Computed values

Task: estimate the PET-MAD-S 1.6 (machine-learned potential) result for ordered Si0.5Ge0.125Sn0.375 [P2].
Answer: modulus of rigidity (Hill average) 34.76 GPa, Hill Young's modulus EH 87.94 GPa, Voigt-Reuss-Hill Poisson ratio ν_VRH 0.265, empirically estimated Vickers hardness 5.249 GPa, longitudinal sound velocity vl (polycrystalline) 4.974 km s⁻¹ and speed of sound (shear waves, polycrystal) 2.813 km s⁻¹

Q: What does LDA give for TaGe [P6_3/mmc] (under 4 GPa pressure, NiAs-type starting geometry) (remark: doubtful: it includes the strain energy of another functional's geometry)?
A: The enthalpy relative to the zinc-blende phase is -1480 meV per atom.

When NbScO4 (monoclinic wolframite-type, P2/c) is measured, the band gap is 4.8 eV (powder, UV-vis diffuse reflectance).
Task: estimate the GW (G₀W₀@PBE) result for NbScO4 [P-4m2].
Answer: computed bandgap energy 2.95 eV

Task: estimate the r2SCAN result for Pt2FeRe [Pmmm] (remark: not the ground state).
Answer: magnetic moment per atom 0.00 Bohr magnetons per atom

Task: estimate the PBEsol result for Zn5NiMn4 [Cmmm] (+3% (001) biaxial strain, out-of-plane dimension fixed).
Answer: magnetic moment per atom 1.19 Bohr magnetons per atom

Task: estimate the PBE result for In4P2AsN [R3m].
Answer: calculated density 5.175 g/cc, mean distance to the closest neighbouring atom 2.450 angstrom, lattice parameter a 4.094 angstrom, c lattice constant 40.47 angstrom and mean N-site bond distance (CN = 4) 2.366 angstrom

Task: estimate the PBE result for WO3 [P4/nmm].
Answer: total energy with respect to the P1 structure -37.22 meV per atom

Task: estimate the MACE-MPA-0 (machine-learned potential) result for ordered AlP0.5As0.5 [R3m] (remark: without LO-TO splitting).
Answer: top zone-centre optical mode 396 cm^-1

Q: What does PET-OMAD-S (machine-learned potential) give for ordered ZrW0.5Mo0.5N2 [Cm]?
A: The modulus of rigidity (Hill average) is 163.3 GPa, the Hill Young's modulus EH is 410.7 GPa, the Voigt-Reuss-Hill Poisson ratio ν_VRH is 0.258, the longitudinal sound velocity vl (polycrystalline) is 7.130 km s⁻¹, the speed of sound (shear waves, polycrystal) is 4.075 km s⁻¹ and the elastic-constant Debye temperature TD is 607.3 K.

Task: estimate the PBE result for a sheet of Sb2Se3.
Answer: lattice parameter a 4.037 angstrom, lattice parameter b 10.49 angstrom, mean distance to the closest neighbouring atom 2.699 angstrom and out-of-plane distance between the outermost atoms 5.873 angstrom

Task: estimate the PBE result for ordered RbTa0.5Nb0.5O3 [Fm-3m].
Answer: modulus of rigidity (Hill average) 120.1 GPa, Hill Young's modulus EH 293.9 GPa, elastic stiffness c11 370.7 GPa, elastic stiffness c12 80.63 GPa and elastic stiffness c44 105.8 GPa

Q: What does vdW-DF-C09 give for ordered Mg0.1Cd0.1Zn0.8O [P3m1]?
A: The computed direct gap Eg,dir is 0.318 eV.

Task: estimate the PBEsol result for FeGaBa2O4F2 [I4/mmm].
Answer: magnetic moment per atom 0.43 Bohr magnetons per atom

Task: estimate the PBEsol result for RbCuTiN2 [P-4m2].
Answer: computed direct gap Eg,dir 1.212 eV

Q: What does PET-MAD-S 1.6 (machine-learned potential) give for Ca2Si3C [R32] (under uniaxial strain of +1.2% in the [1-100] direction)?
A: The cell volume per atom is 17.8 Å^3/atom.

Task: estimate the optB88-vdW result for ZnPbSe2 [P3m1] (lattice fixed to that of PbZnS2) (remark: doubtful: the gap is so narrow that the bands may be crossed or inverted).
Answer: computed direct gap Eg,dir 1.044 eV